Compound & Symmetry & Case & Method & Electron affinity [eV] & experimental value \\
\hline
C2 Si1 Zr1(11-20) & No. 160 & film 8.3 angstroms in thickness & PBEsol & 2.7 & - \\
InSe & R3m & sheet, 2 layers & LDA & 4.9 & InSe (layered, R3m): electron affinity = 4.45 eV (few layers) \\
Bi3 Sb1 Te6 & No. 8 & two-dimensional (2D) nanosheet, layer count 1 & LDA & 4.7 & - \\
magnesium metasilicate(001) & No. 12 & film 5.5 angstroms in thickness & PBEsol & 3.6 & - \\
zinc-blende mercury selenide(110) & No. 216 & film 10.9 angstroms in thickness & PBEsol+D3 & 4.8 & - \\
C1 Ge1 Si2(11-20) & No. 156 & film 7.0 angstroms in thickness & RPBE & 4.2 & - \\
ordered Hf$_{0.5}$Zr$_{0.5}$O$_{2}$(100) & No. 4 & film 10.2 angstroms in thickness & PBE & 3.7 & - \\
tin dioxide & - & (110)-oriented film, roughly 7 Å in thickness, outermost Sn sites occupied by Hf & LDA & 4.6 & - \\
MgCoF4 & Cmmm & (010) surface, 6.6 Å film & PBEsol & 5.1 & - \\
rock-salt lead selenide(110) & - & film 13.2 angstroms in thickness & rSCAN & 3.7 & PbSe (Fm-3m): electron affinity = 4.2 eV \\
lead sulfide(11-20) & No. 186 & film 4.1 angstroms in thickness & revPBE & 2.7 & PbS (Fm-3m): electron affinity = 4.6 eV (300 K) \\
Bi4 Sb2 Te9 & - & two-dimensional (2D) nanosheet & HSE06@PBE & 4.2 & - \\